compound & symmetry & system & theory & volume per atom [A^3/atom] & lab value \\
\hline
rhombohedral BaBr$_6$Cs$_4$ & R$\bar{3}$c, no. 167 & - & PET-MAD-S 1.6 (machine-learned potential) & 45.7 & - \\
Fe2Co2N & P4/mmm & +1.6% biaxial strain in the (001) plane & DFT (PBE) & 10.8 & - \\
tetragonal Ba$_2$NbO$_6$Sc & P4/mmm, no. 123 & +4.5% (001) biaxial strain & PET-MAD-S 1.6 (machine-learned potential) & 14.9 & - \\
tetragonal silicon carbide (SiC) & I$\bar{4}$m2, no. 119 & +2% (001) biaxial strain & PBE+D3(BJ)-ATM & 10.7 & unstrained SiC (R3m): volume 10.35 Å³/atom (diffraction) \\
tetragonal CuFeNbO$_4$ & P4$_3$22, no. 95 & - & PBE+U & 13.2 & - \\
rhombohedral cadmium zirconate (CdZrO$_3$) & R3c, no. 161 & -1.5% uniaxial strain parallel to [1$\bar{1}$00] & DFT (PBEsol) & 12.8 & - \\
MnFe2Pd3 & Pmmm & - & DFT (PBEsol) & 13.6 & - \\
monoclinic ordered Ga$_{0.25}$Al$_{0.75}$As & Cm, no. 8 & - & DFT (r2SCAN) & 22.8 & - \\